Calculated properties

1. CH₃O on CoAl(110) with mixed Al/Co termination, in-plane cell area 0.91 nm²: r²SCAN+rVV10//rev-vdW-DF2 (remark: not checked against measurements; the surface itself rearranges; at best metastable in rev-vdW-DF2; the energy of spin polarization is rev-vdW-DF2's; the slab's lower magnetic state isn't used) mean formation energy per adsorbate (13.2 per nm², against CH4(g), H2O(g) and H2(g)) 0.90 eV
2. amorphous Al2O3 with 7.2 OH per nm², reaction O-[C4H12NSi]* + MoF6 → O-MoF5* + [C4H12NSi]F at a full inhibitor layer of bis(dimethylamino)dimethylsilane (bound by SiMe2(NMe2)2 + H* → SiC4H12N* + C2H7N; 1.8 per nm²), 1.11 nm² cell, gas at 10 Pa: transition-state theory on r²SCAN+rVV10 (remark: not checked against measurements; an unconfirmed saddle; one patch of a glass that a learned potential made; the slab has a lower form; with estimated vibrations) log10 of the net rate per site in s⁻¹, ignoring competing reactions (250 °C) 1.4, log10 of the net rate per site in s⁻¹, ignoring competing reactions (400 °C) 1.0, log10 of the net rate per site in s⁻¹, ignoring competing reactions (550 °C) 0.7
3. bare AlN(10-10) surface, O atom (in C5H7O2; bonded to C, and to Al of the surface; O-C 1.37 Å, O-surface Al 1.75 Å) of reacted acetylacetone (enol) (split into C5H7O2 (on Al and N) and H (on N)), coverage 1.08 × 10¹⁴ cm⁻²: r²SCAN ΔSCF on r²SCAN+rVV10 geometries (remark: not checked against measurements; other products may be lower) core-level O 1s binding-energy shift (relative to O bonded to C in gaseous Hacac) -1.29 eV, initial-state part of the O 1s shift (relative to O bonded to C in gaseous Hacac) -0.26 eV, final-state (screening) part of the O 1s shift (relative to O bonded to C in gaseous Hacac) -1.03 eV
4. nickel digermanide (NiGe₂) (space group Cmce), axis convention c < b < a: DFT-r2SCAN lattice constant a 10.800 Å, lattice constant b 5.739 Å, lattice constant c 5.732 Å [lab value: a = 10.83, b = 5.763, c = 5.762 Å (on the paper's own axes)]